Simulation summary

When Cr₃GaN [P-4m2, No. 115] is calculated with DFT (r2SCAN), the minimum anti-site pair energy is 2.32 eV. We ran DFT (r2SCAN) on the (21-30) surface plane of BaPd₂Au₃ [P6/mmm, No. 191] and found that its work function φ is 3.81 eV. We ran DFT (r2SCAN) on Sc₂TiPt₃ [P4/mmm, No. 123] and found that its bulk modulus is 156 GPa. When Lu2NiIn2Sn4 [Cmmm] (face: (0 1 0)) is calculated with DFT (r2SCAN), the γ_(010) for the most stable termination is 0.59 J/m^2. When Cu₂CdSnTe₃S [Cm, No. 8] is calculated with hybrid DFT (HSE06), the net magnetic moment μ is 0.00 μB per atom. When MgCdTe₂ [P-4m2, No. 115] is calculated with r²SCAN+rVV10, the mean atomic volume is 34.0 Å^3/atom. When the (100) surface plane of SnV₄O₁₂ [C2, No. 5] is calculated with DFT (r2SCAN), the specific surface energy is 0.49 J/m^2. We ran r²SCAN+U on double perovskite Sr₂NiUO₆ and found that its bulk modulus is 130 GPa. When the (0001) surface plane of Ta₃AlC₂ MAX phase is calculated with DFT (r2SCAN), the specific surface energy is 2.63 J/m^2. When the (111) surface plane of Cs₂Pb₂Te₃ [I2₁3, No. 199] is calculated with r²SCAN+rVV10 (remark: may be polar), the specific surface energy is 0.26 J/m^2. When KSnAs [P63mc] is calculated with an optimally tuned hybrid with spin-orbit coupling, the computed E_gap is 1.02 eV. Experimentally, it has a band gap of 0.65 eV (powder, diffuse reflectance). We ran DFT (r2SCAN) on the (121) surface plane of ScFe₄Si₂ [Pnnm, No. 58] and found that its specific surface energy is 2.16 J/m^2. We ran derived from HSE06, and from the study of doping limits (r²SCAN+rVV10, against HSE06's band edges) on Ta2Pt3S8 [Pbam] and found that its separation of the n-type and p-type Fermi-level pinning energies is 2.40 eV. When Ba2Zr3Nb4O18 [P21/c] is calculated with hybrid DFT (HSE06), the computed Eg^dir is 4.92 eV. We ran hybrid DFT (HSE06) on pyrochlore La₂Ce₂O₇ and found that its ΔHf is -3.49 eV atom⁻¹. When the (001) surface plane of ZrSiS [P4/nmm, No. 129] (slab: large) is calculated with the study of adsorption in HSE06 (starting from r²SCAN's structures), the HSE06 ΔE_ads(N) is 1.73 eV. We ran hybrid DFT (HSE06) on Ba₇Cu₂₄MgO₃₂ [Fmm2, No. 42] and found that its theoretical density is 5.32 g/cc and its E_hull (compound itself excluded from the hull) is 37 meV atom⁻¹. When K₂AgTaTe₄ [Fddd, No. 70] is calculated with r²SCAN+rVV10, the ΔHf is -0.71 eV atom⁻¹. We ran hybrid DFT (HSE06) on La₁₂Ga₂₀O₄₇Te [P1, No. 1] and found that its computed Eg^dir is 3.16 eV, its bandgap calculated with spin–orbit coupling (SOC) is 3.10 eV, its theoretical density is 6.25 g/cc and its E_hull (compound itself excluded from the hull) is 51 meV atom⁻¹. When Mg₈Pd [I4/mmm, No. 139] is calculated with r²SCAN+rVV10, the elongation of the Wulff shape is 1.22, the flatness of the Wulff construction is 1, the surface area fraction of the dominant form on the equilibrium crystal shape is 48 %, the Wulff-averaged surface energy is 0.81 J/m^2, the ΔEf (5 nm particle) is -0.004 eV atom⁻¹ and the sphericity of the equilibrium crystal shape is 0.94. We ran DFT (r2SCAN) on Nd3BiO6 [Ia-3] and found that its ΔHf is -3.03 eV atom⁻¹. We ran DFT (r2SCAN) on Ag₂CdIn [Pmm2, No. 25] and found that its net magnetic moment μ is 0.00 μB per atom. When a Cu atom occupying a Ca lattice site in Ca₃Si₂O₇ [P2₁/c, No. 14] is calculated with the study of a defect (r²SCAN, against HSE06's band edges), the mid-gap defect formation energy in the most favourable chemical-potential limit is 0.79 eV. We ran DFT (r2SCAN) on the (11-20) surface plane of SrPt₆B₄ [P-3m1, No. 164] and found that its specific surface energy is 1.17 J/m^2.